Crystal  Symmetry  Case  observed  Theory  Remark  Result
PbSi7C3Ge5  R3m, #160  at a pressure of 8 GPa  -  r²SCAN  -  lattice parameter along the a axis 3.604 Å; unit-cell parameter c 71.73 Å; ρ 4.957 g cm⁻³; mean nearest-neighbor separation 2.101 Å; shortest Si–neighbor distance in the first coordination shell 1.839 Å; longest Si bond length in the first coordination shell 2.321 Å
Nb2TaSiGe5  C2, #5  (001) plane strained biaxially by +2.4%  -  r²SCAN  -  lattice parameter along the a axis 5.065 Å; lattice parameter b 8.770 Å; unit-cell parameter c 6.681 Å; ρ 8.483 g cm⁻³; mean nearest-neighbor separation 2.636 Å; shortest Nb–neighbor distance in the first coordination shell 2.642 Å
Mg4SSe2Te  C222, #21  P-4m2 site ordering  -  HSE  -  lattice parameter along the a axis 4.262 Å; unit-cell parameter c 11.87 Å; ρ 3.196 g cm⁻³; mean nearest-neighbor separation 2.567 Å
Fe5Ga  P4/mmm, #123  -  -  GGA-PBEsol  doubtful  lattice parameter along the a axis 2.853 Å; unit-cell parameter c 8.285 Å; mean nearest-neighbor separation 2.424 Å
PrTiGe  P4/nmm, #129  -  a = 4.136, c = 7.913 Å (powder X-ray diffraction)  GGA-PBEsol  -  lattice parameter along the a axis 4.044 Å; unit-cell parameter c 7.752 Å; ρ 6.846 g cm⁻³; mean nearest-neighbor separation 2.792 Å; shortest Ti–neighbor distance in the first coordination shell 2.679 Å; longest Ti bond length in the first coordination shell 2.860 Å
NbMnSe5  P21/m, #11  -  -  r2SCAN+rVV10  not the ground state  lattice parameter along the a axis 9.194 Å; lattice parameter b 3.534 Å; unit-cell parameter c 10.51 Å; ρ 5.853 g cm⁻³; mean nearest-neighbor separation 2.500 Å; cell angle beta (conventional cell) 115.6 °
Pb3SnHgTe5  R3m  -  -  GGA-PBEsol  -  lattice parameter along the a axis 4.495 Å; unit-cell parameter c 54.19 Å; ρ 8.293 g cm⁻³; mean nearest-neighbor separation 3.143 Å
Lu4CS3  Cmmm, #65  -  -  r²SCAN  -  lattice parameter along the a axis 7.573 Å; lattice parameter b 10.60 Å; unit-cell parameter c 3.693 Å; ρ 9.057 g cm⁻³; mean nearest-neighbor separation 2.546 Å
epsilon-tellurium tetraiodide  -  (001) plane strained biaxially by +2.4%  unstrained TeI4 (phase not stated): density 5.05 g/cm³ (288 K)  HSE06+D3  -  lattice parameter along the a axis 17.77 Å; unit-cell parameter c 11.70 Å; ρ 4.569 g cm⁻³; mean nearest-neighbor separation 2.849 Å; shortest Te–neighbor distance in the first coordination shell 2.749 Å; longest Te bond length in the first coordination shell 2.757 Å
NbGeO4  Cmmm, #65  -  -  r²SCAN  -  lattice parameter along the a axis 6.546 Å; lattice parameter b 6.655 Å; unit-cell parameter c 2.907 Å; ρ 6.019 g cm⁻³; mean nearest-neighbor separation 1.913 Å
SnPtS2Te2  P2/m, #10  (001) plane strained biaxially by +1.2%  -  rev-vdW-DF2  -  lattice parameter along the a axis 5.809 Å; lattice parameter b 3.979 Å; unit-cell parameter c 6.627 Å; ρ 6.906 g cm⁻³; mean nearest-neighbor separation 2.560 Å; shortest Pt–neighbor distance in the first coordination shell 2.413 Å
GdCuSTe  R-3m, #166  -0.5% axial strain in the [0001] direction  -  GGA-PBEsol  -  lattice parameter along the a axis 4.385 Å; unit-cell parameter c 33.18 Å; ρ 6.860 g cm⁻³; mean nearest-neighbor separation 2.643 Å; shortest S–neighbor distance in the first coordination shell 2.661 Å; longest S bond length in the first coordination shell 2.806 Å
GaSeBr7  Pc  -1% uniaxial strain along [100]  GaSeBr7 (Pc): c = 14.316 Å (single crystal, 208 K, single-crystal X-ray diffraction, on the paper's own axes)  r2SCAN+D3(BJ)  -  lattice parameter along the a axis 6.487 Å; lattice parameter b 6.474 Å; unit-cell parameter c 14.68 Å; ρ 3.885 g cm⁻³; mean nearest-neighbor separation 2.339 Å; shortest Br–neighbor distance in the first coordination shell 2.327 Å
barium aluminate (BaAl2O4)  P6322, #182  +2.4% axial strain in the [0001] direction  unstrained BaAl2O4 (P63): density 3.99 g/cm³; unstrained BaAl2O4 (P6322): a = 5.224, c = 8.777 Å (diffraction)  HSE  -  lattice parameter along the a axis 5.181 Å; unit-cell parameter c 9.101 Å; ρ 4.007 g cm⁻³; mean nearest-neighbor separation 1.921 Å; shortest Ba–neighbor distance in the first coordination shell 2.923 Å; longest Ba bond length in the first coordination shell 2.991 Å
NaCaLuH6  P-6  +0.8% biaxial strain in the (11-20) plane  -  HSE  -  lattice parameter along the a axis 5.800 Å; unit-cell parameter c 3.433 Å; ρ 4.077 g cm⁻³; mean nearest-neighbor separation 2.198 Å; shortest H–neighbor distance in the first coordination shell 2.169 Å; longest H bond length in the first coordination shell 2.622 Å
BaSrCa4P2Bi2  I4mm, #107  -  -  HSE  -  lattice parameter along the a axis 7.580 Å; unit-cell parameter c 12.86 Å; ρ 3.887 g cm⁻³; mean nearest-neighbor separation 2.923 Å